Cs2IrClBr5 [I4mm] was studied in MACE-MPA-0 (machine-learned potential), where its volume per atom equals 36.8 Å^3/atom.
Within r2SCAN, MnCuGa [P$\bar{6}$2m] is found to have a volume per atom of 13.5 Å^3/atom.
Ag$_{7}$Cu$_{2}$ [C2/m] was studied in PET-OMat-S (machine-learned potential), where its volume per atom equals 16.5 Å^3/atom.
Within PBEsol, Ta$_{8}$Sn [I4/mmm] is found to have a volume per atom of 18.1 Å^3/atom.
Within SOGGA, CaSnZnCdO4 [Pm] is found to have a volume per atom of 16.0 Å^3/atom.
Within PBEsol, TaAgPdCu [P4/nmm] is found to have a volume per atom of 14.9 Å^3/atom.
Within PET-OMat-S (machine-learned potential), PbCaTe$_{2}$ [P4/mmm] is found to have a volume per atom of 34.2 Å^3/atom.
Within r2SCAN, Si$_{5}$C$_{3}$ [I$\bar{4}$2m] is found to have a volume per atom of 12.4 Å^3/atom.
NiAl$_{5}$ [P$\bar{3}$m1] was studied in PBEsol, where its volume per atom equals 14.8 Å^3/atom.
Within PET-OMAD-S (machine-learned potential), LaCu$_{2}$ [I4$_{1}$/amd] (remark: doubtful: it relaxed to a cell whose proportions differ from the given one's by over 8%) is found to have a volume per atom of 20.3 Å^3/atom. In the lab, LaCu2 (P6/mmm) shows a volume of 20.81 Å³/atom (diffraction).
chalcopyrite ZnGeSb$_{2}$ was studied in PET-OMat-S (machine-learned potential), where its volume per atom equals 29.6 Å^3/atom.
Within PBEsol, Pd3Pt9Al4 [Amm2] is found to have a volume per atom of 14.5 Å^3/atom.
MnBSi [P2$_{1}$/m] was studied in PBEsol, where its volume per atom equals 9.7 Å^3/atom.
CsNa$_{2}$TaSe$_{4}$ [I$\bar{4}$2m] was studied in MACE-MPA-0 (machine-learned potential), where its volume per atom equals 34.5 Å^3/atom.
Within r2SCAN, Hf2WGa2 [P4/mbm] is found to have a volume per atom of 17.4 Å^3/atom.
Within PBEsol, Sc$_{5}$AgS$_{8}$ [F$\bar{4}$3m] is found to have a volume per atom of 21.4 Å^3/atom.
La$_{3}$AuGa$_{3}$Ge$_{2}$ [P$\bar{6}$2m] was studied in PET-MAD-S 1.6 (machine-learned potential), where its volume per atom equals 23.5 Å^3/atom.
Within Stillinger-Weber (force field), ordered Zn$_{0.3}$Cd$_{0.1}$Hg$_{0.6}$S$_{0.4}$Te$_{0.6}$ [Pm] is found to have a volume per atom of 27.9 Å^3/atom.
Within r²SCAN+SOC, V$_{5}$Ir [Cmmm] is found to have a volume per atom of 13.2 Å^3/atom.
rock-salt barium monoxide was studied in SevenNet-0 (machine-learned potential), where its volume per atom equals 22.0 Å^3/atom.
Hf$_{3}$ZrNi$_{4}$Ga$_{2}$BiSb [C2] was studied in PBEsol, where its volume per atom equals 17.7 Å^3/atom.
trirutile zinc tantalate was studied in HSE06, where its volume per atom equals 11.5 Å^3/atom. As measured, ZnTa2O6 (Pbcn) has a volume of 11.32 Å³/atom (diffraction).
Ag$_{3}$Sb [Pmmn] was studied in PET-OMat-S (machine-learned potential), where its volume per atom equals 19.8 Å^3/atom. In the lab, Ag3Sb (Pmmn) shows a volume of 19.03 Å³/atom (diffraction).
Ta$_{3}$V$_{2}$Mo$_{3}$ [Immm] was studied in SevenNet-0 (machine-learned potential), where its volume per atom equals 16.2 Å^3/atom.